| Formula | Symmetry | System | Method | Remark | Result | experimental value |
|---|---|---|---|---|---|---|
| nickel disilicide (NiSi2) | I4/mcm | (100) facet, 11.0-Å-thick slab | DFT-PBE | - | work function Φ 4.92 eV | NiSi2 (Fm-3m): work function 5.03 eV |
| Ba3Al3SiGe2 | R32 | - | DFT-PBE | - | mean atomic volume 28.5 Å³/atom | - |
| Ge3H | - | ultrathin sheet, F substituted for the outermost H atoms | DFT-HSE06 | - | EA 6.65 eV | - |
| CoF3 | R-3c | (10-10) surface, 4.4 Å film | PBE+U | not the ground state | EA 7.42 eV | - |
| Ca3SSe2 | P-6m2 | - | PET-OMat-S (machine-learned potential) | - | mean atomic volume 25.7 Å³/atom | - |
| SnCdSeTe | R3m | Ga_Sn, 1-in-7 replacement | rVV10 | - | cell length a 4.336 Å; c 20.96 Å; average distance from the impurity site to the 6 nearest atoms 3.109 Å; relative change in mean atomic volume -1.174 % | - |
| CsRbFCl | P4mm | (110) surface, 6.3 Å film | DFT (LDA) | - | specific surface energy 0.17 J m-2 | - |
| rock-salt silver monochloride | Fm-3m | - | MACE-MPA-0+D3(BJ) (machine-learned potential) | - | mean atomic volume 21.1 Å³/atom | volume 21.33 Å³/atom (diffraction) |
| K4IrO4 (100) | I4/m | 15.6-Å-thick slab | DFT-PBEsol | - | mean nearest-neighbour distance 2.218 Å; slab thickness between the outermost nuclei 15.63 Å; minimum interatomic distance 1.900 Å | - |
| HfSeS | P3m1 | sheet, 2 layers | DFT-PBE | - | VBM depth below vacuum 5.72 eV | - |
| TiVCo2Si2 | Pmn21 | - | DFT-PBE | - | mean atomic volume 12.5 Å³/atom | - |
| Mg2MnB6 (001) | C2/m | 6.1-Å-thick slab | DFT-PBEsol | - | mean nearest-neighbour distance 1.873 Å; slab thickness between the outermost nuclei 4.331 Å; minimum interatomic distance 1.630 Å | - |
| W2SSe3 | P2/m | sheet, 2 layers | PBE+D3(BJ) | - | VBM depth below vacuum 5.23 eV | - |
| HfZnO3 | R32 | neutral F_i, 40 atoms per supercell, pure elements as reference | DFT (LDA) | doubtful: it includes the strain energy of another functional's geometry | formation enthalpy -0.78 eV | - |
| AuNi3Sn4 | P2/m | - | DFT-PBE | doubtful: it includes the strain energy of another functional's geometry | heat of formation -0.21 eV per atom | - |
| AlBN2 (11-20) | R3m | 5.7-Å-thick slab | PW91 | doubtful: it includes the strain energy of another functional's geometry | specific surface energy 1.08 J m-2 | - |